Computed values

We ran PBEsol on chalcopyrite MgSiAs2 (I-42d) and found that its lattice parameter a is 5.936 angstrom, its lattice constant c is 10.62 angstrom, its calculated density is 3.590 g/cm³ and its mean nearest-neighbour (NN) spacing is 2.425 angstrom. In the lab, it shows a = 5.908, c = 10.6 Å.

We ran MACE-MPA-0 (machine-learned potential) on VAlO3 (R-3) and found that its V/N is 10 Å³/atom.